Simulation summary

rhombohedral Ga3ZnAg4O8 [No. 166] / r²SCAN / bulk modulus: 155 GPa
orthorhombic AlNaCs2As2(0 1 0) surface [No. 72] / HSE06, as a correction to r²SCAN+rVV10 / ionisation energy by HSE06: 1.80 eV / electron affinity by HSE06: -0.28 eV
cubic Ir2Sm2O7 [No. 227] / r²SCAN / density: 9.69 g/cm³ / energy above competing phases: -16 meV/atom / states at Fermi level: 0.27 per eV per atom
monoclinic HgAg2GeSe3S(1 1 0) surface [No. 8] / r²SCAN+rVV10 / surface energy: 0.40 J/m2
triclinic Al35SbB12N48 [No. 1] / r²SCAN / formation energy: -1.27 eV/atom
chalcopyrite MgSiN2 [I-42d], interstitial H / r²SCAN (remark: in a cell of 24 atoms) / binding energy of one added H atom: -2.88 eV / volume that one added H atom takes up: 2.9 Å³
cubic TcYBa2O6 [No. 225] / r²SCAN / largest atomic moment: 1.13 μB / magnetisation: 0.16 T / size of the spin polarisation at Fermi level: 100 % / lead of parallel spins over the best other order: 16 meV per magnetic atom
NbPS [Immm] / r²SCAN / shear modulus: 84 GPa / Young's modulus: 212 GPa
rhombohedral Sr8O9(01-12) surface [No. 166] / r²SCAN / surface energy: 0.48 J/m2
orthorhombic Al2InAs3 [No. 36] / r²SCAN+rVV10 / formation energy: -0.52 eV/atom
triclinic Cs2Sb2As4Te [No. 2] / r²SCAN+rVV10 / density: 4.43 g/cm³ / energy above competing phases: 99 meV/atom / cohesive energy: 2.78 eV/atom
orthorhombic Hf3Si4AsTe [No. 59] / r²SCAN / density: 8.29 g/cm³ / energy above competing phases: 113 meV/atom / cohesive energy: 5.36 eV/atom / states at Fermi level: 0.37 per eV per atom
hexagonal BaGe3(20-21) surface [No. 194] / r²SCAN+rVV10 / work function: 3.14 eV
monoclinic NbTiO4 [No. 14] / r²SCAN / magnetic moment: 0.17 μB/atom
orthorhombic Sn2Se3 [No. 62] / r²SCAN+rVV10 / formation energy: -0.43 eV/atom
orthorhombic HfLu2S5 [No. 63] / r²SCAN / volume: 25.6 Å³/atom
tetragonal InHo2Ge2 [No. 127] / r²SCAN (remark: 4f moments left out) / magnetic moment: 0.00 μB/atom
monoclinic GaTi6C3 [No. 11] / r²SCAN / volume: 13.1 Å³/atom
monoclinic Ta12CrO33 [No. 5] / r²SCAN / density: 7.24 g/cm³ / energy above competing phases: -15 meV/atom / cohesive energy: 7.18 eV/atom
DyIn3O6 [I212121] / HSE06 (remark: 4f levels left out) / calculated band gap: 3.13 eV
tetragonal N2O3 [No. 113] / r²SCAN+rVV10 / volume: 18.2 Å³/atom [observed: N2O3 (P212121): volume = 14.18 Å³/atom (diffraction)]
trigonal LiSrBeO4B [No. 159] / r²SCAN / volume: 10.8 Å³/atom
orthorhombic AlIn2P3 [No. 44] / HSE06 / calculated least direct gap: 2.14 eV / density: 4.07 g/cm³ / energy above competing phases: 8 meV/atom
monoclinic MoWO6 [No. 14] / r²SCAN+U+rVV10 / formation energy: -1.98 eV/atom
tetragonal Pt2FeSc [No. 139] / r²SCAN / formation energy: -0.81 eV/atom
orthorhombic Sn3Ca4Sr5Na2O4 [No. 65] / r²SCAN+rVV10 / density: 4.13 g/cm³ / energy above competing phases: 78 meV/atom / cohesive energy: 4.10 eV/atom / states at Fermi level: 0.02 per eV per atom
rhombohedral K6Rb6Cs2Si4Te3F24(0001) surface [No. 166] / r²SCAN / semilocal ionisation energy: 2.62 eV / semilocal electron affinity: 0.06 eV
NaSr3Ir2Ta2O12 [R-3] / r²SCAN / calculated band gap: 0.00 eV
triclinic NaTi7V7O28S [No. 1] / HSE06 / largest atomic moment: 1.58 μB / magnetisation: 0.22 T / lead of parallel spins over the best other order: -3 meV per magnetic atom
orthorhombic Al2PtY [No. 63] / r²SCAN / calculated band gap: 0.00 eV
hexagonal Ti3O [No. 191] / r²SCAN / density: 4.89 g/cm³ / cohesive energy: 5.71 eV/atom / states at Fermi level: 0.054 per eV per atom
monoclinic Ge2V2O7 [No. 15] / r²SCAN+U / bulk modulus: 100 GPa